First-principles data

Compound & Space group & System & Theory & Remark & Atomic volume [Å3/atom] & expt. \\
\hline
ordered Sr0.5Ba0.5TiO3 & P4/mmm & (001) in-plane biaxial strain of -2% & PET-OMat-S (machine-learned potential) & - & 12.4 & - \\
beta-germanium(IV) nitride & P63/m & - & PBEsol & - & 12.4 & - \\
ordered CdSe0.5Te0.5 & R-3m & - & LDA & - & 24.2 & - \\
hexagonal boron nitride & - & uniaxial strain ε = -0.75% along [0001] & LDA & - & 8.5 & unstrained BN (P63/mmc): volume = 9.04 Å³/atom (diffraction) \\
SiV2 & P63/mmc & - & MACE-MPA-0 (machine-learned potential) & - & 13.0 & - \\
AlAs6In5 & P-4m2 & - & PBEsol & - & 27.3 & - \\
TiO2-II & Pbcn & +2% biaxial strain in the (100) plane & LDA & - & 10.1 & unstrained TiO2 (P42/mnm): volume = 10.41 Å³/atom (diffraction) \\
Bi2RuFeO6 & Pmm2 & - & PBEsol & doubtful & 13.0 & - \\
CdI3Rb & P63mc & - & PET-OMAD-S+D3(BJ) (machine-learned potential) & - & 37.1 & - \\
Zn4Sn2SiGeN8 & P1 & -1% biaxial strain in the (001) plane & SevenNet-0 (machine-learned potential) & - & 12.4 & - \\
AlB5P6 & Amm2 & - & PBE+D3(BJ) & - & 16.3 & - \\
AgTi2 & I4/mmm & (001) in-plane biaxial strain of +1% & EAM (force field) & - & 18.0 & - \\